Crystal	Space group	System	Method	Remark	Result	lab value
niobium monoxide	P-6m2	-	RPA@r²SCAN	-	formation enthalpy -1.59 eV atom⁻¹	NbO (Pm-3m): formation enthalpy -405.8 kJ/mol (298 K)
ordered In0.6Al0.4As0.4Sb0.6	Imm2	-	HISS+SOC	-	calculated E_g 0.86 eV	-
ordered Ge0.3Si0.7	Imm2	+1% [010] uniaxial strain	HSE06 hybrid DFT	-	average volume per atom 21.0 Å³/atom	-
Nb2O2IBr3	P1	-	r2SCAN meta-GGA	-	calculated E_g 1.02 eV	-
YAg2Zn2	I4/mmm	+2.4% biaxial strain in the (110) plane	DFT (PBEsol)	-	min. optical phonon freq. at Γ (imag. as negative) 90.58 cm^-1	-
Zn3Ir2	P-3m1	-	vdW-DF-C09	-	average volume per atom 15.5 Å³/atom	-
InB5Sb6	P3m1	-	r2SCAN meta-GGA	-	density 5.917 g/cm³; mean distance to the closest neighbouring atom 2.318 Å; a 3.640 Å; unit-cell edge length c 22.00 Å; mean B-site bond distance (CN = 4) 2.256 Å	-
PbBiZr2La2	Imma	-	DFT (PBEsol)	-	polycrystalline P-wave velocity 3.424 km s⁻¹; polycrystalline shear wave velocity 1.671 km s⁻¹; θ_D from elastic constants 182.9 K	-
Al2Pt3Mo	P4/mmm	constrained to the MoRu3Al2 lattice	LDA (VWN)	-	magnetization M 0.00 Bohr magnetons per atom	-
CuAgF6	P312	+2.4% shear, axes [11-20] and [1-100]	HSE06 hybrid DFT	without LO-TO splitting	highest Γ-point phonon frequency 528 cm^-1	-
Sn2Ba	Pnma	-	HSE06 hybrid DFT	-	average volume per atom 37.0 Å³/atom	Sn2Ba (P-3m1): volume 34.65 Å³/atom (293 K, diffraction)
CuPd4Si3	P4/mmm	-	PET-MAD-S 1.6 (machine-learned potential)	-	formation enthalpy -0.30 eV atom⁻¹	-
BiSbV2O8	P2	+3% equibiaxial strain in (100)	HISS+SOC	-	calculated E_g (direct) 3.893 eV	-
zinc-blende Si0.5Ge0.5	F-43m	+0.75% [110] uniaxial strain	DFT (PBEsol)	without LO-TO splitting	highest Γ-point phonon frequency 407 cm^-1	Si0.5Ge0.5 (diamond-type random alloy, Fd-3m): highest zone-centre phonon 490 cm⁻¹ (film, 300 K, Raman scattering)
Ir10MoTa	C2/m	-	r²SCAN+rVV10	doubtful: it includes the strain energy of another functional's geometry	formation enthalpy -0.34 eV atom⁻¹	-
BiCaO3	R3	at a pressure of 15 GPa	MGGAC	-	calculated E_g 2.92 eV	-